DFT results

| Compound | Space group | System | Functional | Remark | Result | observed |
|---|---|---|---|---|---|---|
| In8Mo12O47 | P1 | - | r2SCAN | - | formation energy -2.0 eV per atom | - |
| GaLa$_{28}$Pd$_{11}$ | Cm | - | r2SCAN | the magnetic order is undecided | largest atomic moment 0.16 μB; magnetisation 0.00 T; size of the spin polarisation at Fermi level 1 % | - |
| AgAlGeSe$_{4}$ | I$\bar{4}$ | (121) face | r2SCAN | may be polar | surface energy 0.5 J/m² | - |
| InLa$_{3}$O$_{6}$ | Cmc2$_{1}$ | - | r²SCANh | - | net magnetic moment 0.0 μB per atom | - |
| BBa$_{3}$O$_{7}$P | P6$_{3}$mc | - | HSE06 | - | calculated band gap 5.0 eV | - |
| C$_{3}$Hf$_{2}$Ta | P$\bar{3}$m1 | - | r2SCAN | - | density 13.27 g/cm³; energy above competing phases 3 meV/atom; cohesive energy 8.24 eV/atom; states at Fermi level 0.21 per eV per atom | - |
| monoclinic cobalt(II) metavanadate | - | - | r²SCAN+U | - | largest atomic moment 2.57 μB; magnetisation 0.00 T; lead of parallel spins over the best other order -1 meV per magnetic atom | ordered moment = 4.77 μB (for Co, 4 K, neutron powder diffraction), saturation moment per atom = 0.5 μB (powder, in a saturating field, 2 K, SQUID-VSM) |
| Sc4AgIn3 | P4/mmm | - | r2SCAN | - | bulk modulus 75 GPa | - |
| CuLaPbS$_{3}$ | Pnma | - | r2SCAN | - | volume 22 Å³ per atom | - |
| GaLa$_{12}$O$_{48}$Y$_{11}$ | Cm | - | r2SCAN | - | volume 14 Å³ per atom | - |
| BBaBiS$_{4}$ | C2/m | - | r2SCAN | - | net magnetic moment 0.0 μB per atom | - |
| As$_{7}$FeIn$_{24}$Te$_{24}$ | Cm | - | r²SCAN+rVV10 | - | largest atomic moment 2.50 μB; magnetisation 0.01 T | - |
| Al$_{16}$Ni$_{7}$O$_{32}$Pb | Cm | - | r²SCAN+U | - | density 4.76 g/cm³; energy above competing phases 98 meV/atom | - |
| Al$_{5}$Na$_{3}$Sr$_{4}$ | P6$_{3}$/mmc | - | r²SCAN+rVV10 | with most of the surface rearranged | elongation of the equilibrium shape 1; flatness of the equilibrium shape 1.92; share of the equilibrium shape on its main form of face 48 %; mean surface energy of the equilibrium shape 0.44 J/m²; formation energy of a 5 nm particle -0.022 eV per atom; sphericity of the equilibrium shape 0.85 | - |
| Ge$_{2}$Se$_{3}$ | P2$_{1}$/c | - | r2SCAN | - | electronic permittivity by r2SCAN 7.40 | - |
| Ba8Sr8HfTi15O48 | Imm2 | (001) surface | r2SCAN | - | surface energy 1.1 J/m² | - |